Simulation summary

Co4HfZrSi4 [Cmmm] by MACE-MPA-0 (machine-learned potential) => shear modulus (Hill average) 100.9 GPa, Young's modulus (Hill average) 257.1 GPa, Poisson's ratio (Hill average) 0.273, longitudinal speed of sound in a polycrystal 6.534 km/s, transverse speed of sound in a polycrystal 3.649 km/s, elastic Debye temperature 507.5 K
AlGa<sub>2</sub>N<sub>3</sub> [Imm2] by r²SCAN => energy of formation -0.97 eV/atom
Fe<sub>5</sub>Ni [Cmmm] by EAM (force field) => lowest optical phonon at the zone centre (negative if imaginary) 28.46 cm⁻¹
MoSeTe [Pnma], sheet, 2 layers by HSE06 => ionization energy 5.32 eV
WMoS4 [Pmmn], Al substituting for Mo, 25% Al by r²SCAN+D3(BJ) => lattice constant a 3.205 Å, lattice constant b 12.23 Å, lattice constant c 5.541 Å, mean distance from the doped site to its 6 nearest neighbours 2.396 Å, change in volume per atom 0.980 %
ZnO (zinc oxide) [Imm2], neutral V<sub>Zn</sub>, biaxial ε<sub>∥</sub> = -4.5% on (110), 32 atoms/cell by AM05 (remark: doubtful: the moment doesn't fit the electron count, so bands are partly filled on this k-mesh) => net spin moment of the cell 0.840 μB, largest spin moment on one atom 0.117 μB
ordered In<sub>0.75</sub>Ga<sub>0.25</sub>N(010) surface [Cm], 5.2 Å thick film by PBEsol+D3(BJ) (remark: doubtful: it includes the strain energy of another functional's geometry) => surface energy 1.80 J/m2
CoNiSi<sub>4</sub> [P4/mmm], Ru<sub>Co</sub>, 1/4 substitution by PBE => lattice constant a 3.849 Å, lattice constant c 5.399 Å, mean distance from the doped site to its 8 nearest neighbours 2.410 Å, change in volume per atom 2.627 %
ordered Cd<sub>0.5</sub>Hg<sub>0.5</sub>S<sub>0.5</sub>Te<sub>0.5</sub> [P3m1] by PBE => lattice constant a 4.461 Å, lattice constant c 7.297 Å, density 6.241 g/cm³, mean distance to the nearest neighbour 2.651 Å, shortest distance between two atoms 2.554 Å
SiGeO4 [P63] by PBE => density 2.679 g/cm³, mean distance to the nearest neighbour 1.645 Å, lattice constant a 5.133 Å, lattice constant c 8.949 Å, mean distance from Si to its 4 nearest neighbours 1.630 Å, mean distance from Ge to its 4 nearest neighbours 1.748 Å
L10 FeNi [P4/mmm] by MEAM (force field) => shear modulus (Hill average) 70.91 GPa, Young's modulus (Hill average) 188.0 GPa, Poisson's ratio (Hill average) 0.326, longitudinal speed of sound in a polycrystal 5.761 km/s, transverse speed of sound in a polycrystal 2.930 km/s, elastic Debye temperature 432.9 K; vs measured: FeNi (alloy, Fm-3m): Debye temperature 419 K (from elastic constants, from low-temperature single-crystal elastic constants)
MnFe<sub>2</sub>CoNi<sub>2</sub>(001) surface [P2/m], 12.2 Å thick film by PET-OMat-S (machine-learned potential) => surface energy 1.90 J/m2
Ga2PAs [P3m1], (11-20) surface, 7.9 Å film by r²SCAN => ionization energy 5.60 eV
CaMgH<sub>4</sub> [I4<sub>1</sub>md] by PBEsol => hole mass (harmonic mean over directions) 1.210 m_e, highest zone-centre vibration of the computed cell 1408 cm⁻¹
Si (silicon), (111) facet, d<sub>slab</sub> = 9.4 Å, hydrogen termination by HSE06@PBE => calculated smallest direct gap 2.509 eV; vs measured: bulk Si (diamond, Fd-3m): smallest direct gap 3.4 eV (approximate)
wurtzite cadmium sulfide(11-20) surface [P6<sub>3</sub>mc], 8.4 Å thick film by PBE0@PBE => electron affinity 3.75 eV; vs measured: CdS (P63mc): electron affinity 432 kJ/mol, or 4.48 eV (300 K)
BaSrZrSnO6 [P42/mmc] by PBEsol => volume 14.0 Å³/atom
ordered AlSe<sub>0.5</sub>S<sub>0.5</sub>, P<sub>Se</sub> in a sheet, 1/9 substitution by PBE+D3(BJ) (remark: doubtful: it includes the strain energy of another functional's geometry) => substitution energy 1.88 eV
InGaBi2 [R-3m], (11-20) surface, 8.5 Å film by PBE => surface energy 0.32 J/m2
orthorhombic nickel germanide(100) surface, 8.1 Å thick film by PBEsol => density of states within about 0.2 eV of the Fermi level 0.572 states/eV per atom
MnPt<sub>2</sub>Ni<sub>9</sub> [P2/m], Co<sub>Pt</sub>, 1/4 substitution by PBEsol => lattice constant a 5.023 Å, lattice constant b 3.550 Å, lattice constant c 7.945 Å, mean distance from the doped site to its 12 nearest neighbours 2.477 Å, change in volume per atom -1.677 %
Pb3SnSe4 [R-3m], Na substituting for Pb (site 2 of 2), 1 in 12 by PBE => calculated gap between filled and empty levels 0.000 eV
HfVSe<sub>4</sub>(001) surface [P2<sub>1</sub>/c], 11.9 Å thick film by HSE06 (remark: doubtful: this k-mesh is coarse for a metal) => work function 5.48 eV
Ga<sub>3</sub>AsSb<sub>2</sub>(100) surface [I-4m2], 8.5 Å thick film by PBE => electron affinity 4.08 eV
Ga<sub>2</sub>AlB<sub>2</sub>N<sub>5</sub> [Imm2], C<sub>N</sub> (next to 2 B), 1/25 substitution by PBE => net spin moment of the cell 1 μB, largest spin moment on one atom 0.266 μB
HfWNi<sub>4</sub> [C2/m] by PBE => calculated band gap 0.00 eV
LaRhGe3 [I4mm], (100) surface, 6.6 Å film by r²SCAN => mean distance to the nearest neighbour 2.583 Å, distance between the film's outermost nuclei 4.624 Å, shortest distance between two atoms 2.361 Å
r-TiAl<sub>2</sub>(001) surface, 18.2 Å thick film by r²SCAN+rVV10 => work function 4.39 eV
ordered Ge<sub>0.25</sub>Si<sub>0.75</sub>(110) surface [Pmma], d<sub>slab</sub> = 4.1 Å, hydrogen termination by SCAN => electron affinity 3.03 eV
MnZn(110) surface [Pm-3m], 12.5 Å thick film by PBE (remark: doubtful: it includes the strain energy of another functional's geometry) => surface energy 1.53 J/m2
ordered Mg<sub>0.25</sub>Cd<sub>0.5</sub>Zn<sub>0.25</sub>S [P3m1], Fe<sub>Zn</sub>, 1/4 substitution by PBEsol (remark: doubtful) => net spin moment of the cell 3.997 μB
Zr<sub>4</sub>CAs<sub>4</sub>(100) surface [I4/mmm], 7.0 Å thick film by PBEsol => surface energy 0.78 J/m2